Compound & Space group & Case & Functional & Remark & Result & measured \\
\hline
Cs$_{2}$AuBiBr$_{6}$ & P4/mmm & - & WC & - & atomic volume 36.3 Å³/atom & - \\
K2NiF4-type Sr$_{2}$ZrO$_{4}$ & - & - & DFT-HSE06 & - & theoretical min. direct gap 4.934 eV & - \\
GaB$_{3}$N$_{2}$P$_{2}$ & Imm2 & +1.6% biaxial strain parallel to (010), zero out-of-plane strain & PBE+D3(BJ) & without LO-TO splitting & highest-frequency Γ mode without LO–TO splitting 1157 1/cm & - \\
LuF$_{3}$ & P$\bar{3}$c1 & - & MACE-MPA-0 (machine-learned potential) & - & atomic volume 11.0 Å³/atom & - \\
Ag2PbAsI & P3m1 & -0.75% biaxial strain in the (0001) plane & PBE+D3 & - & atomic volume 27.7 Å³/atom & - \\
TaMoS$_{4}$ & P$\bar{6}$m2 & +2.25% shear, axes [1$\bar{1}$00] and [11$\bar{2}$0] & SCAN & - & DOS within ~0.2 eV of E$_{F}$ 0.374 states/eV per atom & - \\
ordered Ge$_{1.5}$Si$_{1.5}$N$_{4}$ & C2 & - & PET-OMAD-S (machine-learned potential) & - & lowest zone-center optical phonon frequency (negative if imaginary) 176.8 1/cm & - \\
GeTe & Cmcm & - & HSE06@PBE & - & theoretical min. direct gap 0.853 eV & - \\
rock-salt SiC & - & - & DFT-r2SCAN & doubtful: it includes the strain energy of another functional's geometry & ΔE$_{f}$ 0.47 eV atom⁻¹ & SiC (phase not stated): formation enthalpy -65.3 kJ/mol (298 K) \\
LiBiGe$_{2}$O$_{6}$ & P4/mmm & - & DFT-r2SCAN & - & ΔE$_{f}$ -1.58 eV atom⁻¹ & - \\
Ni$_{2}$Ti$_{2}$N$_{3}$F$_{3}$ & R3 & +2% equibiaxial strain in (0001) & DFT-PBE & doubtful & average electron effective mass 1.49 m_0 & - \\
ordered Cd$_{0.5}$Zn$_{0.5}$Te & P$\bar{4}$m2 & same cell size and shape as HgZnTe$_{2}$ & PET-OMat-S (machine-learned potential) & - & K$_{0}$ 37 GPa & - \\
LiFePO$_{4}$ & Pnma & -1% equibiaxial strain in (001) & LAK & - & maximum local spin moment 3.673 μB & unstrained LiFePO4 (olivine, orthorhombic, Pnma): ordered moment 4.09 μB (for Fe, quoted from earlier work) \\
Cd$_{4}$Zn$_{4}$S$_{7}$Se & P3m1 & - & DFT-PBE & - & atomic volume 23.5 Å³/atom & - \\
CuZnO$_{2}$ & P4/nmm & - & DFT-PBEsol & - & DOS within ~0.4 eV of E$_{F}$ 0.301 states/eV per atom & - \\
fcc Co & - & - & DFT-PBE & - & θ$_{D}$^el 502.2 K & Debye temperature 410 K (cubic) \\
NbPtSe$_{4}$ & P2/m & 4 GPa & PBE+D3(BJ) & - & lattice parameter a 5.428 angstrom; lattice parameter b 3.576 angstrom; unit cell dimension c 6.130 angstrom; D$_{calc}$ 8.429 g/cm^3; average nearest-neighbour interatomic distance 2.539 angstrom; min. Nb–1NN distance 2.544 angstrom & - \\
Os$_{4}$CdB$_{4}$Pb & Cmmm & - & DFT-PBE & - & atomic volume 13.0 Å³/atom & - \\
FeTe$_{2}$ & P$\bar{3}$m1 & - & DFT-PBE & - & DOS within ~0.2 eV of E$_{F}$ 1.139 states/eV per atom; average electron speed at the Fermi level 2.449 10⁵ m/s; spin polarisation in the vicinity of the Fermi level -66.73 %; maximum local spin moment 1.206 μB & - \\
Pb$_{2}$Si$_{3}$C$_{4}$Ge & P3m1 & - & DFT-PBE & - & DOS within ~0.2 eV of E$_{F}$ 0.154 states/eV per atom & - \\
ordered Hf$_{0.8}$Zr$_{0.2}$O$_{2}$ & C2/m & 10 GPa & DFT (LDA) & - & theoretical min. direct gap 3.633 eV & - \\
Pb$_{3}$HfZr$_{2}$Se$_{9}$ & P3m1 & - & optB88-vdW & doubtful: it includes the strain energy of another functional's geometry & ΔE$_{f}$ -0.87 eV atom⁻¹ & - \\
Ti3VSi4 & Pm & at 10 GPa & PET-OMat-S (machine-learned potential) & - & atomic volume 13.6 Å³/atom & - \\
MgCuO2 & P4mm & - & PBE+D3(BJ) & - & ΔE$_{f}$ -1.42 eV atom⁻¹ & - \\